{"compound": "Mg6SeS5", "space_group": "C2/m", "method": "r2SCAN+rVV10", "volume [Å^3/atom]": 18}
{"compound": "stannite-type Cu₂FeGeSe₄", "system": "(112)-oriented surface", "method": "DFT (r2SCAN)", "remark": "may be polar", "surface energy per unit area [J/m2]": 0.5}
{"compound": "TcBe₃", "space_group": "P4/mmm", "method": "DFT (r2SCAN)", "remark": "the magnetic order is undecided", "net magnetization [μ_B/atom]": 0.0}
{"compound": "TiMo", "space_group": "Cmmm", "method": "DFT (r2SCAN)", "density ρ [g cm⁻³]": 7.55, "energy relative to competing phases [meV per atom]": 55, "cohesive energy per atom [eV per atom]": 5.22, "total DOS at the Fermi energy [per eV per atom]": 1.09}
{"compound": "ZrPt₂In₇", "space_group": "I4/mmm", "system": "(105)-oriented surface", "method": "DFT (r2SCAN)", "E_vac − EF [eV]": 4.2}
{"compound": "Ag₂MgSnSe₄", "space_group": "I4̄2m", "method": "r2SCAN+rVV10", "density ρ [g cm⁻³]": 5.19, "energy relative to competing phases [meV per atom]": 32, "cohesive energy per atom [eV per atom]": 3.35}
{"compound": "BiAsO₄", "space_group": "I4₁/amd", "system": "(100)-oriented surface", "method": "DFT (r2SCAN)", "ionization energy [eV]": 7.6}
{"compound": "Tb₃Pt₂In₃", "space_group": "P6̄2m", "system": "(101̄0)-oriented surface", "method": "DFT (r2SCAN)", "E_vac − EF [eV]": 3.8}
{"compound": "Au5Pb", "space_group": "F-43m", "method": "r2SCAN+rVV10", "density ρ [g cm⁻³]": 16.63, "energy relative to competing phases [meV per atom]": 105, "cohesive energy per atom [eV per atom]": 3.62, "total DOS at the Fermi energy [per eV per atom]": 0.59}
{"compound": "HfZr2N", "space_group": "Cmc21", "method": "DFT (r2SCAN)", "surface energy of the most stable facet and termination [J/m2]": 1.74, "work function Φ for the most stable facet and termination [eV]": 3.33}
{"compound": "Ag2MgGeSe4", "space_group": "I-4", "method": "r2SCAN+rVV10", "volume [Å^3/atom]": 25}
{"compound": "stannite Cu₂CdSiTe₄", "system": "(001)-oriented surface", "method": "DFT (r2SCAN)", "remark": "may be polar", "surface energy per unit area [J/m2]": 0.8}
{"compound": "Pt₈Te", "space_group": "I4/mmm", "system": "(112)-oriented surface", "method": "DFT (r2SCAN)", "surface energy per unit area [J/m2]": 1.0}
{"compound": "SnGe₂O₆", "space_group": "C2/c", "method": "DFT (r2SCAN)", "ΔHf [eV per atom]": -1.7}
{"compound": "ScAgSn", "space_group": "P6̄2m", "system": "(213̄1)-oriented surface", "method": "DFT (r2SCAN)", "surface energy per unit area [J/m2]": 1.2}
{"compound": "MgZr₃C₂", "space_group": "P6₃/mmc", "system": "(0001)-oriented surface", "method": "DFT (r2SCAN)", "remark": "on the Zr side of (0001), nearest to Zr", "Ea(N₂(g) dissociative adsorption, r2SCAN) [eV]": 0.01}
{"compound": "InNbO₄", "space_group": "P2/c", "method": "r2SCAN+rVV10", "ΔHf [eV per atom]": -2.6}
{"compound": "Sc₂Rh₅Sn", "space_group": "Pbam", "method": "DFT (r2SCAN)", "net magnetization [μ_B/atom]": 0.0}
{"compound": "Am2CoAl4Ge2", "space_group": "I4/mmm", "method": "the free ion's multiplets", "effective paramagnetic moment μ_eff of the isolated f-electron ion at 300 K [μ_B]": 1.1}
{"compound": "NdZnAsO", "space_group": "R3̄m", "method": "hybrid DFT (HSE06)", "remark": "4f levels left out", "calculated bandgap [eV]": 1.6, "experimental value": "NdZnAsO (P4/nmm): band gap 1.9 eV (optical)"}
{"compound": "SrAg₂", "space_group": "Imma", "method": "DFT-PBEsol", "G [GPa]": 20, "elastic modulus [GPa]": 53}
{"compound": "La2Rh4Zn3", "space_group": "Cmce", "method": "DFT (r2SCAN)", "net magnetization [μ_B/atom]": 0.0}
{"compound": "half-Heusler ScNiSb", "system": "(110)-oriented surface", "method": "r2SCAN+rVV10", "ionisation energy I at the semilocal level [eV]": 4.04, "electron affinity at the semilocal level [eV]": 3.68}
{"compound": "YU2O7", "space_group": "R-3m", "method": "DFT (r2SCAN)", "G [GPa]": 62, "elastic modulus [GPa]": 168}
{"compound": "YAl₃C₃", "space_group": "P6₃/mmc", "method": "r2SCAN+rVV10", "net magnetization [μ_B/atom]": 0.0}
{"compound": "Zr2TaGe2", "space_group": "P4/mbm", "system": "(221) surface", "method": "DFT (r2SCAN)", "surface energy per unit area [J/m2]": 2.0}
{"compound": "Ba7TiW8O32", "space_group": "I-4", "method": "B3LYP", "ΔHf [eV per atom]": -2.8}
{"compound": "Fe₄Ga₁₃", "space_group": "C2/m", "method": "DFT (r2SCAN)", "density ρ [g cm⁻³]": 7.48, "energy relative to competing phases [meV per atom]": 74, "cohesive energy per atom [eV per atom]": 3.29, "total DOS at the Fermi energy [per eV per atom]": 0.27}
{"compound": "Cs2W(O2)4", "space_group": "P21/c", "system": "(010) surface", "method": "band alignment in G0W0 (on r2SCAN's bands)", "remark": "about 0.6 eV less on a face of like energy", "ionization energy (G0W0) [eV]": 7.12, "EA (G0W0, most stable surface) [eV]": 1.63}
{"compound": "CrPt2", "space_group": "I4/mmm", "method": "OFR2", "ΔHf [eV per atom]": -0.4}
{"compound": "CaSn(BO3)2", "space_group": "R-3", "method": "HSE06 with spin-orbit coupling where it matters, over all directions", "me* [m_0]": 0.70}
{"compound": "MgMn₉Co₈Al₁₈", "space_group": "C2/m", "method": "DFT (r2SCAN)", "net magnetization [μ_B/atom]": 0.6}